1. AgNiAsBr in R3m, at 6 GPa: GGA-PBEsol theoretical energy band gap 0.00 eV
2. NaLiS2 in P6_3/mmc: TPSS theoretical energy band gap 1.15 eV
3. alpha-germanium(II) selenide in Pnma: r2SCAN+rVV10 theoretical energy band gap 1.02 eV [measured: band gap 1.2 eV (optical)]
4. Ge3Si5 in Pmm2, +2% biaxial strain in the (001) plane: r2SCAN meta-GGA theoretical energy band gap 0.31 eV